Computed values

Calculations on Ag₂TaNbO₆ [Cm] with MACE-MPA-0 (machine-learned potential) (remark: doubtful) yield a K0 of 134 GPa.

Calculations on CSi5 [I-4m2] with PET-OMat-S (machine-learned potential) yield a K0 of 109 GPa.

With PET-OMat-S (machine-learned potential), we obtain for NiGa₂Te₄ [P-42m] a K0 of 31 GPa.

As measured, ZnAl2Se4 (defect chalcopyrite, I-4) has a bulk modulus of 43.7 GPa (second-order Birch-Murnaghan fit, high-pressure X-ray diffraction). With GGA-PBE, we obtain for spinel ZnAl₂Se₄ a K0 of 67 GPa.

Experiment gives Sb2Se3 (Pnma) a bulk modulus of 32.7 GPa (powder, pressure-volume equation of state). With PET-OMAD-S+D3(BJ) (machine-learned potential), we obtain for rhombohedral Sb₂Se₃ [R-3m] a K0 of 49 GPa.

With PET-MAD-S 1.6 (machine-learned potential), we obtain for HfNbN₂ [Ama2] a K0 of 231 GPa.

Calculations on MgIn₂As₂ [R-3m] with PET-MAD-S 1.6 (machine-learned potential) yield a K0 of 55 GPa.

With GGA-PBE, we obtain for Na2Be3S4 [P-6m2] (remark: doubtful) a K0 of 39 GPa.